Simulation summary

Task: estimate the HSE06@PBE result for the hafnium tungsten oxide HfWO5 (Pm, #6).
Answer: theoretical band gap 2.32 eV

Q: What does r²SCAN+rVV10 give for the cesium gold oxide CsAuO (I4/mmm, #139)?
A: The theoretical band gap is 1.55 eV.

Task: estimate the LDA result for a freestanding sheet of orthorhombic GeS (Pnma, #62) (3 layers).
Answer: ionization energy 4.86 eV
In the lab, GeS (orthorhombic (GeS-type, Pnma)) shows an ionisation energy of 5.7 eV (photoemission).

Q: What does PBE give for a (10-10)-oriented wurtzite ZnTe surface (P6_3mc, #186) (11.3 Å film)?
A: The ionization energy is 5.21 eV.
Experimentally, ZnTe (F-43m) has an ionisation energy of 5.79 eV.

Task: estimate the PET-MAD-S 1.6 (machine-learned potential) result for cesium on the potassium site in B2 K3 Nb3 O12 (P31m, #157) (1 in 6).
Answer: substitution energy 0.41 eV

Task: estimate the PBE result for a neutral carbon antisite on the boron site in B1 C2 N1 (Pmm2, #25) (32-atom cell, from the pure elements) (remark: doubtful: it includes the strain energy of another functional's geometry).
Answer: formation energy 4.33 eV

Q: What does PBEsol give for a (11-20)-cut slab of cesium bismuth fluoride CsBiF6 (about 8 Å thick, with Cl for the outermost F)?
A: The ionization energy is 8.39 eV.

Task: estimate the MACE-MPA-0 (machine-learned potential) result for a neutral gallium vacancy defect in ordered In0.5Ga0.5AlO3 (R3, #146) (40-atom cell, from the pure elements).
Answer: formation energy 7.73 eV

Q: What does r²SCAN give for C2 Si1 Zr1 (R3m, #160)?
A: The formation energy is -0.11 eV/atom.

Q: What does PBEsol give for the (010) surface of HfTiO4 (P21/m) (7.3 Å film)?
A: The theoretical band gap is 3.43 eV.
Experiment gives HfTiO4 (orthorhombic, Pbcn) an optical gap of 3.42 eV (film, as deposited, indirect allowed transition, XPS Hf:Ti 0.48:0.52, optical absorption).

Task: estimate the r²SCAN result for the titanium chromium phosphide TiCrP (P-62m, #189).
Answer: lattice constant a 6.380 Å and lattice constant c 3.230 Å
As measured, it has a = 6.4, c = 3.29 Å (diffraction).

Task: estimate the PBE+D3 result for the neutral nitrogen self-interstitial in ordered Ga0.5Al0.5N (C222, #21) (under -1.5% of biaxial strain in the (110) plane ({100} on the underlying cubic axes), 32-atom cell, from the pure elements) (remark: doubtful: it includes the strain energy of another functional's geometry).
Answer: formation energy 5.22 eV

Q: What does WC give for Ta3Nb (Fm-3m) (remark: doubtful: it includes the strain energy of another functional's geometry)?
A: The energy of mixing from Ta and Nb in the Im-3m structure is -0.066 meV/atom.

Q: What does LDA give for zinc on the copper site in Ru-Cu-Al compound RuCuAl4 (I422, #97) (1 in 4) (remark: doubtful: it includes the strain energy of another functional's geometry)?
A: The substitution energy is 0.40 eV.

Task: estimate the r²SCAN+D3(BJ) result for the tantalum iridium telluride TaIrTe4 (Pmn2_1, #31).
Answer: lattice constant a 3.785 Å, lattice constant b 12.54 Å, lattice constant c 13.44 Å, density 9.196 g/cm³, mean distance to the nearest neighbour 2.692 Å and mean spacing of the layers 6.722 Å
Experimentally, it has a = 3.75, b = 12.46 Å (STEM imaging and electron diffraction, on the paper's own axes).

Task: estimate the PBE result for the (11-20) surface plane of platinum cobalt oxide PtCoO2 (R-3m, #166) (5.7 Å film).
Answer: work function 4.92 eV